Calculated properties

r2SCAN meta-GGA predicts that barium strontium platinum oxide (BaSrPt2O6) (P-6m2, No. 187) has an a of 5.563 Å, a unit-cell parameter c of 5.513 Å, a crystal density of 7.991 g/cm³, an average nearest-neighbor distance of 2.187 Å, a minimum first-shell distance around Sr of 2.784 Å and a longest Sr bond length in the first coordination shell of 2.784 Å.
PBE+D3(BJ) predicts that V2Hf3S2Se8 (P3m1, No. 156) has a magnetic moment per atom of 0.14 μ_B/atom.
PET-MAD-S 1.6 (machine-learned potential) predicts that B1 CsI (+3% isotropic strain within the (001) plane) has an atomic volume of 62.1 Å³/atom. In the lab, unstrained CsI (Pm-3m) shows a volume of 47.62 Å³/atom (diffraction).
DFT (PBEsol) gives Pt2AgZn intermetallic (Pmmm, No. 47) (-1% isotropic strain within the (100) plane) a longest Pt bond length in the first coordination shell of 2.999 Å and a strain perpendicular to the (100) plane of 1.018 %.
PET-OMat-S (machine-learned potential) predicts that Hf4GaN3 (P63/mmc) has an atomic volume of 13.6 Å³/atom.
DFT (PBE) gives HfTiO4 (Pc) (+2.4% uniaxial strain along [010]) a calculated VBM–CBM gap of 2.77 eV. As measured, HfTiO4 (orthorhombic, Pbcn) has an optical gap of 3.42 eV (film, annealed, indirect allowed transition, XPS Hf:Ti 0.38:0.62, optical absorption).
DFT-LDA predicts that an atomically thin sheet of molybdenum vanadium telluride (MoVTe4) has an average DOS within approximately ±0.2 eV of the Fermi level of 0.677 states/eV per atom.
DFT (PBEsol) gives ordered Sn0.5Ge0.5 (P63mc, No. 186) an atomic volume of 28.4 Å³/atom.